Calculated properties

- ThTe₃ (P2₁/m, no. 11): r²SCAN+D4 atomic volume 36.2 Å³ per atom
- Cs₂₀Li₂Ag₈BiTa₉Te₄₀ (F222, no. 22): r²SCAN+rVV10 atomic volume 40.3 Å³ per atom
- ZrRu₃Al₂ (Cmmm, no. 65): r2SCAN meta-GGA atomic volume 14.6 Å³ per atom
- SnNb₆O₁₆ (C2/c, no. 15): r2SCAN meta-GGA atomic volume 12.4 Å³ per atom
- La3Ni6Zn5 (Immm): r2SCAN meta-GGA atomic volume 16.9 Å³ per atom
- Ca₃Nb₄O₁₂Cl₂ (C2/c, no. 15): r2SCAN meta-GGA atomic volume 13.8 Å³ per atom
- Ba₃SnSi₃Se (Pnma, no. 62): r²SCAN+rVV10 atomic volume 32.3 Å³ per atom
- pyrite-type CdS₂ (Pa3̄, no. 205): DFT-LDA atomic volume 20.0 Å³ per atom
- ordered ReSe₁.₅S₀.₅ (P1̄, no. 2): r²SCAN+rVV10 atomic volume 20.4 Å³ per atom
- AcTaO₄ (P2₁/c, no. 14): r2SCAN meta-GGA atomic volume 16.0 Å³ per atom
- Pd₅PtSnSi₂ (P2₁2₁2₁, no. 19): r2SCAN meta-GGA atomic volume 15.4 Å³ per atom
- RbIn9As8Te2 (R3m): r²SCAN+rVV10 atomic volume 30.4 Å³ per atom
- MnHAsO₃ (P3̄1m, no. 162): r²SCAN+U+rVV10 atomic volume 14.5 Å³ per atom
- InSb (R3̄m, no. 166): r²SCAN+rVV10 atomic volume 33.9 Å³ per atom [expt.: InSb (F-43m): volume = 33.85 Å³/atom (diffraction)]
- FeCoSn (P2₁/m, no. 11): r2SCAN meta-GGA atomic volume 16.3 Å³ per atom
- GdVO₄ (I4₁/amd, no. 141): HSE06 hybrid DFT atomic volume 13.7 Å³ per atom [expt.: volume = 13.63 Å³/atom (diffraction)]
- KTi12Sn2Bi4Sb8 (P6/mmm): r²SCAN+rVV10 atomic volume 24.1 Å³ per atom
- HfGe7Se16 (P-4): r²SCAN+rVV10 atomic volume 27.6 Å³ per atom
- Lu₃RhZn₂N (Fd3̄m, no. 227): GGA-PBEsol atomic volume 16.4 Å³ per atom
- SiB₅CP₅ (P3m1, no. 156): r²SCAN+rVV10 atomic volume 11.5 Å³ per atom
- ZrCo2Si2 (P4/nmm): r2SCAN meta-GGA atomic volume 13.3 Å³ per atom
- Hf₈N₉ (Immm, no. 71): r2SCAN meta-GGA atomic volume 12.2 Å³ per atom
- CuTi₁₅C₆N₁₀ (Im3̄m, no. 229), non-spin-polarized: r2SCAN meta-GGA atomic volume 9.7 Å³ per atom
- Tl3BiO3 (P-1): r²SCAN+rVV10 atomic volume 21.5 Å³ per atom